Computed values

Ga3In2As5 [Imm2], (001)-plane biaxial strain: -0.8%
functional: LDA
volume: 24.1 Å³/atom

SnHfSe2Te2, isolated sheet, biaxial strain ε_∥ = +3%
functional: r2SCAN
remark: doubtful
workfunction: 5.98 eV

Mg2SbI [R3m]
functional: PBE+D3(BJ)
calculated band gap: 0.34 eV

NaTl-type LiCd [Fd-3m]
functional: PET-OMAD-S (machine-learned potential)
remark: without LO-TO splitting
highest Γ-point phonon frequency: 333 cm⁻¹

AuSb, sheet
functional: PBE
mean distance to the closest neighbouring atom: 2.735 angstrom
height difference Δz between the highest and lowest atoms: 2.722 angstrom
lattice parameter a: 4.744 angstrom
Au-site bond length averaged over the 8 nearest neighbours: 3.045 angstrom

In2PAs [P3m1], uniaxial strain ∥ [0001]: -1.5%
functional: HSE06@PBE
calculated band gap: 0.89 eV

rock-salt PbTe [Fm-3m], -1.2% uniaxial strain along [001]
functional: r2SCAN
strain energy per atom: 1.989 meV/atom
tension-positive uniaxial stress: -1.526 GPa

Ti2ZrBa3O9 [P4/mmm], (100)-plane biaxial strain: +3%
functional: r2SCAN
remark: doubtful
directionally averaged hole effective mass (harmonic mean): 1.343 mₑ

In2SeS [P-6m2], uniaxial strain ∥ [11-20]: -1%
functional: PBE+D3(BJ)
remark: doubtful: the differences between the cells may be largely numerical noise or rounding
directionally averaged hole effective mass (harmonic mean): 0.193 mₑ

SnTi2BaO6 [Fm-3m]
functional: SevenNet-l3i5 (machine-learned potential)
volume: 12.7 Å³/atom

AlGaNP [P3m1], (10-10)-plane biaxial strain: -3%
functional: PBEsol
volume: 14.9 Å³/atom

GaInS2, isolated sheet, biaxial strain ε_∥ = -1%
functional: PBEsol
remark: doubtful
ionization energy: 6.23 eV

Mn2AlB2 MAB phase [Cmmm]
functional: PBE
lattice parameter a: 2.891 angstrom
b: 11.08 angstrom
unit-cell parameter c: 2.830 angstrom
calculated density: 5.808 g/cm^3
mean distance to the closest neighbouring atom: 2.006 angstrom
experiment: a = 2.922, b = 11.072, c = 2.897 Å (powder XRD, on the paper's own axes)

Ru3LaAs2 [P6/mmm]
functional: MACE-MPA-0 (machine-learned potential)
lowest optical phonon frequency at Γ (imaginary shown as negative): 45.11 cm⁻¹

SnSi2C3 [P3m1]
functional: rev-vdW-DF2
volume: 12.7 Å³/atom

MgHg3S3Se [Pm], -2% biaxial strain in the (001) plane
functional: PBE
volume: 26.4 Å³/atom

Mn6Ti2LiO13 [R-3]
functional: PBE+U
magnetization M: 1.14 μ_B/atom

PbSiGe2 [R3m]
functional: PET-OMat-S (machine-learned potential)
volume: 27.3 Å³/atom

MoW2Nb [Pm]
functional: PET-MAD-S 1.6 (machine-learned potential)
remark: without LO-TO splitting
highest Γ-point phonon frequency: 222 cm⁻¹

hexagonal Gd2O3 [P-3m1], (0001)-plane biaxial strain: +1%
functional: HSE06
max. atomic spin moment m_s: 6.845 Bohr magnetons

Pd3Ni5 [I4/mmm], ε_biax = +1% in the (001) plane, all other strains zero
functional: PBE
mean distance to the closest neighbouring atom: 2.620 angstrom
minimum distance from Pd to its nearest neighbors: 2.620 angstrom
distance from Pd to its farthest first-shell neighbor: 2.676 angstrom

ZnMgO2 [Pmn2_1], uniaxial strain ∥ [010]: -3%
functional: PBE
distance from O to its farthest first-shell neighbor: 2.016 angstrom
mean lateral strain ε_lat: 1.016 %

Si
functional: WC
calculated band gap: 0.50 eV
experiment: band gap = 1.14 eV (diamond, 298 K)

In2PtLi [Fm-3m]
functional: PET-MAD-S 1.6 (machine-learned potential)
lowest optical phonon frequency at Γ (imaginary shown as negative): 107.1 cm⁻¹

NbTaY2O8 [P2]
functional: LDA
volume: 11.7 Å³/atom

CoRu2Nb [P4/mmm]
functional: PBEsol
remark: without LO-TO splitting
highest Γ-point phonon frequency: 231 cm⁻¹

TiCaBaO4 [I4mm], ε_biax = +1.6% in the (100) plane, all other strains zero
functional: PBEsol
calculated band gap: 1.78 eV

SnGeSeTe [R3m], ε = +3% along [0001], all other strain components zero
functional: PBE
lowest optical phonon frequency at Γ (imaginary shown as negative): 50.15 cm⁻¹

4H-SiC [P6_3mc], (0001)-plane biaxial strain: -1.5%
functional: GW (G₀W₀@PBEsol)
calculated lowest direct band-gap energy E_dir: 4.224 eV
experiment: unstrained SiC (cubic, F-43m): smallest direct gap = 6.0 eV (300 K)

NbGaSr3O7 [I4mm]
functional: MACE-MPA-0 (machine-learned potential)
lowest optical phonon frequency at Γ (imaginary shown as negative): 61.41 cm⁻¹

Ba2Co6P5 [I4/mmm]
functional: PBE
max. atomic spin moment m_s: 0.120 Bohr magnetons

cristobalite SiO2 [P4_12_12]
functional: PBEsol
structural energy difference relative to the P6222 form: -9.62 meV/atom